- Ba2RuPdZn (Imm2): vdW-DF2 density of states within about 0.2 eV of the Fermi level 0.525 states/eV per atom
- Ni5PdGe3 (No. 38): r2SCAN (remark: doubtful: it relaxed to a cell whose proportions differ from the given one's by over 8%) density of states within about 0.2 eV of the Fermi level 0.282 states/eV per atom
- RbKInSb (P-6m2): revTPSS density of states within about 0.2 eV of the Fermi level 0.523 states/eV per atom
- CuS (No. 12): rSCAN density of states within about 0.2 eV of the Fermi level 0.345 states/eV per atom, mean Fermi velocity 4.848 10⁵ m/s
- CdSr2RhO5 (No. 71): r2SCAN density of states within about 0.2 eV of the Fermi level 0.285 states/eV per atom
- Cu2TiN2 (No. 164): WC density of states within about 0.2 eV of the Fermi level 0.186 states/eV per atom
- V2MoO6 (No. 162), on the lattice of Nb2MoO6: r2SCAN density of states within about 0.2 eV of the Fermi level 0.334 states/eV per atom, spin polarisation near the Fermi level 100 %, largest spin moment on one atom 1.544 μB
- SmPt2Zn2 (No. 123): PBEsol+U density of states within about 0.2 eV of the Fermi level 1.117 states/eV per atom, spin polarisation near the Fermi level 61.84 %
- CuGe (No. 71), on the lattice of CuSi: PBEsol density of states within about 0.2 eV of the Fermi level 0.274 states/eV per atom, mean Fermi velocity 8.770 10⁵ m/s
- Zr4C3P (No. 166): r2SCAN density of states within about 0.2 eV of the Fermi level 0.151 states/eV per atom, shear modulus (Hill average) 146.8 GPa, Young's modulus (Hill average) 354.1 GPa, elastic constant C11 388.1 GPa, elastic constant C12 102.6 GPa, elastic constant C13 112.8 GPa
- UCuGa (No. 189): PBEsol+SOC density of states within about 0.2 eV of the Fermi level 2.018 states/eV per atom, largest spin moment on one atom 1.973 μB, largest orbital moment on one atom, in size 1.707 μB
- V8Ta (I4/mmm), +1.5% biaxial strain in the (001) plane: WC density of states within about 0.2 eV of the Fermi level 1.635 states/eV per atom
- TiZrCr (No. 74): PBEsol density of states within about 0.2 eV of the Fermi level 1.407 states/eV per atom
- ordered Hf0.5Zr0.5Si (No. 123): SCAN density of states within about 0.2 eV of the Fermi level 0.223 states/eV per atom, mean Fermi velocity 4.110 10⁵ m/s
- Nb2CuCS2 (No. 156): OFR2 density of states within about 0.2 eV of the Fermi level 0.281 states/eV per atom
- CoNiAgCu (No. 25): HSE06 density of states within about 0.2 eV of the Fermi level 0.278 states/eV per atom, spin polarisation near the Fermi level -24.59 %, largest spin moment on one atom 2.280 μB
- TiNi3 (Pmmn), at 5 GPa: r2SCAN (remark: doubtful: the average over energy may be far from the value at the Fermi level itself, and can even change the other way) density of states within about 0.2 eV of the Fermi level 0.447 states/eV per atom
- NiPd2Co (No. 139): OFR2 density of states within about 0.2 eV of the Fermi level 1.184 states/eV per atom, mean Fermi velocity 2.880 10⁵ m/s, spin polarisation near the Fermi level -71.38 %, largest spin moment on one atom 1.965 μB
- TiFe2In (No. 123): BEEF-vdW density of states within about 0.2 eV of the Fermi level 0.834 states/eV per atom, mean Fermi velocity 1.887 10⁵ m/s, spin polarisation near the Fermi level -67.65 %, largest spin moment on one atom 0.889 μB, magnetocrystalline anisotropy (positive for an easy axis) -0.024 meV/atom, magnetocrystalline anisotropy per volume (positive for an easy axis) -0.280 MJ/m³
- FeIrNi6 (No. 123): LDA density of states within about 0.2 eV of the Fermi level 1.560 states/eV per atom, spin polarisation near the Fermi level -36.81 %, shear modulus (Hill average) 106.0 GPa, Young's modulus (Hill average) 280.0 GPa, elastic constant C11 435.6 GPa, elastic constant C12 137.2 GPa
- Sc4CoAg3 (No. 123), +2.4% uniaxial strain along [001]: r2SCAN density of states within about 0.2 eV of the Fermi level 0.685 states/eV per atom, spin polarisation near the Fermi level 4.86 %, largest spin moment on one atom 1.399 μB
- SrNi3O4 (No. 65), on the lattice of SrCu3O4: PBEsol density of states within about 0.2 eV of the Fermi level 0.623 states/eV per atom, spin polarisation near the Fermi level -70.21 %, largest spin moment on one atom 0.980 μB
- SrMnO3 (No. 167): LAK (remark: not the ground state) density of states within about 0.2 eV of the Fermi level 0.164 states/eV per atom, spin polarisation near the Fermi level -48.20 %, largest spin moment on one atom 2.873 μB [lab value: SrMnO3 (cubic, Pm-3m): ordered moment = 2.6 μB (for Mn, 77 K)]
- YZr4TiGe4 (P4/m): HISS+SOC density of states within about 0.2 eV of the Fermi level 0.664 states/eV per atom
- NiCu2Sn4 (R-3m), on the lattice of AuCu2Sn4: PBEsol density of states within about 0.2 eV of the Fermi level 0.444 states/eV per atom
- HfAuGeSi (No. 129), on the lattice of HfCuGeSi: r2SCAN density of states within about 0.2 eV of the Fermi level 0.347 states/eV per atom
- Co2CuSn (No. 225): r2SCAN+rVV10 density of states within about 0.2 eV of the Fermi level 0.658 states/eV per atom, mean Fermi velocity 3.169 10⁵ m/s
- Fe2B (I4/mcm), +1.2% biaxial strain in the (001) plane: r2SCAN+rVV10 density of states within about 0.2 eV of the Fermi level 0.477 states/eV per atom, spin polarisation near the Fermi level -54.82 %, largest spin moment on one atom 2.459 μB [lab value: unstrained Fe2B (tetragonal CuAl2-type, I4/mcm): ordered moment = 1.9 μB (for Fe)]
- Pd2Pt6In (No. 44): BLYP density of states within about 0.2 eV of the Fermi level 1.033 states/eV per atom
- Y3PtLi2 (P-3m1): vdW-DF density of states within about 0.2 eV of the Fermi level 0.648 states/eV per atom
- YSn2 (No. 63): MVS density of states within about 0.2 eV of the Fermi level 0.382 states/eV per atom
- MoB (I41/amd), +1% uniaxial strain along [001]: vdW-DF2 density of states within about 0.2 eV of the Fermi level 0.378 states/eV per atom, energy relative to the unstrained cell 1.168 meV/atom, uniaxial stress, positive in tension 3.570 GPa